crystal; space group; lab value; theory; computed minimum vertical gap between the valence and conduction bands [eV]
NaAsS₂; P2₁/c, #14; band gap = 2.23 eV; r2SCAN-L; 1.38